Calculations on rhombohedral MgIn₂GeO₆ (R3̄, no. 148) with PBEsol yield a formation energy of -1.90 eV/atom.
With PBEsol, we obtain for orthorhombic TaW₃N₄ (Cmm2, no. 35) a room-temperature resistivity of 30.3 micro-ohm cm.
Calculations on LuMoO4Cl (P-1) (+2% biaxial strain in the (001) plane, other dimensions held) with PET-OMat-S (machine-learned potential) yield an elastic strain energy of 7.700 meV/atom and a mean biaxial stress (tension positive) of 3.407 GPa.
With r²SCAN, we obtain for tetragonal Rb₂MgI₂Cl₂ (I4/mmm, no. 139) (remark: doubtful: the cell and its end members may not have kept one structure) an E_mix (ref. Rb₂MgI₄ and Rb₂MgCl₄, both I4/mmm) of 81.89 meV/atom.
Calculations on Si2CGe (P3m1) (+0.8% biaxial strain in the (0001) plane) with r2SCAN+SOC yield an average volume per atom of 15.4 A^3/atom.
Calculations on rhombohedral Ca₂PdAl₃ (R3̄m, no. 166) with HSE06 (remark: doubtful: it includes the strain energy of another functional's geometry) yield a formation energy of -0.57 eV/atom.
With HSE06, we obtain for rhombohedral AcRhH₆ (R3̄m, no. 166) (-1% equibiaxial strain in (0001)) an average volume per atom of 9.9 A^3/atom.
With LDA, we obtain for cubic TaCo₂Al (Fm3̄m, no. 225) a mean density of states in a window of roughly ±0.2 eV centred on EF of 0.988 states/eV per atom, an average vF of 2.231 10⁵ m/s, a spin polarisation in the vicinity of the Fermi level of -8.23 % and a largest local magnetic moment (spin contribution) of 0.539 Bohr magnetons. Experimentally, it has an ordered moment of 0.75 μB (for Co).
With PBEsol, we obtain for monoclinic CsAuAlF₆ (C2, no. 5) a formation energy of -2.43 eV/atom.
With MACE-MPA-0 (machine-learned potential), we obtain for Au2In (Fd-3m) an average volume per atom of 21.0 A^3/atom.
With EAM (force field), we obtain for rhombohedral AgAl₄ (R3̄m, no. 166) (uniaxial strain ε = +1% along [112̄0]) (remark: without LO-TO splitting) a top zone-centre optical mode of 289 cm-1.
With r2SCAN+SOC, we obtain for bcc tantalum (-0.5% equibiaxial strain in (111)) an in-plane ρλ product of 4.360 10⁻¹⁶ Ω m², a (ρλ)_c of 4.324 10⁻¹⁶ Ω m², an elastic strain energy of 0.922 meV/atom and a mean biaxial stress (tension positive) of -1.527 GPa.
Calculations on Ti2AlC (R-3m) (-1.5% biaxial strain in the (11-20) plane) with OFR2 yield an average volume per atom of 13.5 A^3/atom.
Calculations on tetragonal Au₄Si (I4̄2m, no. 121) (uniaxial strain ε = -1.5% along [110]) with optB88-vdW yield an average volume per atom of 18.5 A^3/atom.
Calculations on tetragonal Ta₂Si (ditantalum silicide) (I4/mcm, no. 140) (+1.2% equibiaxial strain in (110)) with OFR2 yield an average volume per atom of 16.1 A^3/atom.
Calculations on monoclinic Mg₂V₂I₃Br₅ (Cm, no. 8) with HSE06+D3(BJ) (remark: not the ground state) yield a νH of 0.267.
Calculations on monoclinic Ba₄NiPt (P2/m, no. 10) with r2SCAN+rVV10 yield a mean density of states in a window of roughly ±0.4 eV centred on EF of 0.629 states/eV per atom and an E_mix (ref. Ba₂Pt and Ba₂Ni, both R3̄m) of 3.637 meV/atom.
Calculations on rhombohedral LiBa₂AgBr₆ (R3, no. 146) with HSE06 yield a calculated Eg^dir of 4.327 eV.
Calculations on CsBeBr3 (C2/m) with PET-OMat-S (machine-learned potential) yield a formation energy of -1.54 eV/atom.
Calculations on Pb2In2STe4 (R3m) (on the lattice of Pb2Bi2STe4) with rVV10 (remark: without LO-TO splitting) yield a top zone-centre optical mode of 182 cm-1.
Calculations on rhombohedral Tl₆WO₁₂ (R3̄, no. 148) (fixed La₆WO₁₂ cell) with HSE06 yield a calculated Eg^dir of 1.361 eV.
With r2SCAN+D4, we obtain for monoclinic Ca₆Se₄S (C2, no. 5) an average volume per atom of 27.2 A^3/atom.
With PET-MAD-S 1.6 (machine-learned potential), we obtain for AgAlO2 (I-42d) a ΔE relative to P63/mmc of 79.55 meV/atom.
With SCAN+rVV10, we obtain for NiGe (Pmmn) a mean density of states in a window of roughly ±0.2 eV centred on EF of 0.294 states/eV per atom and an average vF of 6.394 10⁵ m/s.